Computed values

* MoSe2 in #8: GW (G₀W₀@PBE) calculated band gap 1.04 eV [expt.: MoSe2 (2H, P63/mmc): band gap 1.1 eV (indirect)]
* wurtzite AlAs in P63mc, (10-10) surface, 10.5 Å film: DFT-PBE calculated band gap 1.57 eV [expt.: bulk AlAs (F-43m): band gap 2.15 eV (300 K)]
* rutile VO2, (100) face, thickness t = 4.5 Å: r2SCAN+rVV10 calculated band gap 0.00 eV [expt.: bulk VO2 (monoclinic M1, P21/c): band gap 0.7 eV (approximate, insulating phase below 68 C)]
* NbZrO4 in #123: DFT-r2SCAN calculated band gap 0.00 eV
* CaZn3O4 in #38, (010) face, thickness t = 11.8 Å: HSE06@PBE (remark: doubtful: the cells may differ in a second way, such as a distortion that only some of them made, so their differences needn't come from the stated change) calculated band gap 2.96 eV
* rock salt HfN, (001) face, thickness t = 4.5 Å: rev-vdW-DF2 calculated band gap 0.00 eV [expt.: bulk HfN (Fm-3m): band gap 0 eV (a metal, no gap)]
* Mg2PCl in #187, (11-20) face, thickness t = 11.2 Å: DFT-PBE calculated band gap 1.56 eV
* 4H-SiC, (10-10) face, 10.7 Å thick hydrogen-passivated film: DFT-PBE calculated band gap 2.57 eV [expt.: bulk SiC (4H, P63mc): band gap 3.26 eV (indirect)]
* PbSn2O3 in #59: HSE06@PBE calculated band gap 1.06 eV
* Ta2Ag3W3 in R-3m: DFT (LDA) calculated band gap 0.00 eV
* Au, (111) film, about 9 Å thick, with Mo for the outermost Au: DFT-PBE calculated band gap 0.00 eV
* α-quartz SiO2: HSE06+D3(BJ) calculated band gap 7.59 eV [expt.: band gap 9.3 eV (quartz, single crystal, 298 K, indirect)]
* BAlN2 in #31, (010) face, thickness t = 10.1 Å: RPBE (remark: doubtful: the gap is so narrow that the bands may be crossed or inverted) calculated band gap 0.06 eV
* ordered Ga0.5Al0.5Sb in #160: DFT-PBE calculated band gap 0.21 eV
* GeSiS2O2 in C2: GW (G₀W₀@PBE) calculated band gap 4.91 eV
* Sc2InN3, slab model of the (001) surface, parent-cubic {110} orientation, thickness of about 10 Å, with replacement of the outermost scandium by gallium: DFT-PBE calculated band gap 0.00 eV